DFT results

Formula, Space group, Case, lab value, Theory, Remark, Result
Co2 Mn1 Pd1, P4/nmm, -, -, HISS, -, density of states within about 0.2 eV of the Fermi level 0.234 states/eV per atom; spin polarisation near the Fermi level -31.46 %; largest spin moment on one atom 3.645 μB
weberite-type Na2NiCrF7, -, -1% (001) biaxial strain, -, r2SCAN, -, magnetic moment 0.45 μB/atom
CoPd3, R-3m, -, "CoPd3 (alloy, Fm-3m): ordered moment = 2 μB (for Co, neutron diffuse scattering)", PBEsol, -, density of states within about 0.2 eV of the Fermi level 1.081 states/eV per atom; mean Fermi velocity 3.520 10⁵ m/s; spin polarisation near the Fermi level -49.53 %; largest spin moment on one atom 2.010 μB; orbital moment of the most magnetic element 0.114 μB
P1 Pt1 Ru1, F-43m, -, -, PET-OMat-S (machine-learned potential), -, formation energy -0.49 eV/atom
Hf1 O8 Ta1 Ti2, C2/m, "+4.5% (001) biaxial strain, out-of-plane dimension fixed", -, PBEsol, -, "density of states within about 0.4 eV of the Fermi level 0.496 states/eV per atom; spin polarisation near the Fermi level 59.77 %; largest spin moment on one atom 0.417 μB; energy relative to the unstrained cell 67.85 meV/atom; mean in-plane stress, positive in tension 20.02 GPa"
Ir3 Rh1, I4/mmm, -, -, LDA, -, calculated band gap 0.00 eV
Ca1 Cd1, Pnma, -, -, r2SCAN+D4, -, volume 29.4 Å³/atom
Al6 Cu2 Ir1 Pt1, P3m1, -, -, vdW-DF-cx, -, calculated band gap 0.00 eV
Cu1 F6 Ge1, P-3, -, -, r2SCAN, doubtful, magnetic moment 0.05 μB/atom
Te5 V1, Cmcm, -, -, PBEsol+SOC, -, "density of states within about 0.4 eV of the Fermi level 0.412 states/eV per atom; largest spin moment on one atom 1.218 μB; largest orbital moment on one atom, in size 0.003 μB"
tetragonal scheelite BiVO4, -, -0.8% (001) biaxial strain, -, SevenNet-l3i5 (machine-learned potential), -, "energy relative to the unstrained cell 1.019 meV/atom; mean in-plane stress, positive in tension -1.566 GPa"
Pd5In, Cmmm, +3.6% shear strain between [010] and [100], -, r2SCAN, -, mean distance to the nearest neighbour 2.731 Å; shortest distance from Pd to its first shell of neighbours 2.719 Å; longest distance from Pd to its first shell of neighbours 2.852 Å
BaMg2La, Fm-3m, on the lattice of CaMg2La, -, LDA, -, density of states within about 0.2 eV of the Fermi level 1.056 states/eV per atom; mean Fermi velocity 3.591 10⁵ m/s
Al4 Cu2 Ni1, Cmmm, -, -, MACE-MPA-0 (machine-learned potential), -, lowest optical phonon at the zone centre (negative if imaginary) 96.16 cm⁻¹
Ga1 Mn1 Ru2, R-3m, -1.5% (10-10) biaxial strain, -, HSE06, -, volume 13.1 Å³/atom
C18H12CuS12, P-1, -, -, HSE06+D3(BJ), -, density of states within about 0.4 eV of the Fermi level 0.110 states/eV per atom